Calculated properties

crystal; symmetry; system; experimental value; method; result
Pb₂ZrHfO₆; I4/m, no. 87; -; -; PBEsol; formation energy -2.56 eV per atom
HInO₂(100); Pmn2₁, no. 31; 11.7 Å thick; HInO2 (Pmn21): optical gap = 3.7 eV (at an unstated temperature, by diffuse reflectance, on a powder); HSE06@PBE; calculated smallest direct gap 3.024 eV
WMoO₄; -; nanosheet; -; HSE06; electron affinity 5.53 eV
SrMg2; P63/mmc; neutral Mg vacancy (site 1 of 2), 36-atom cell; -; AM05; density of states within about 0.4 eV of the Fermi level 0.712 states/eV per atom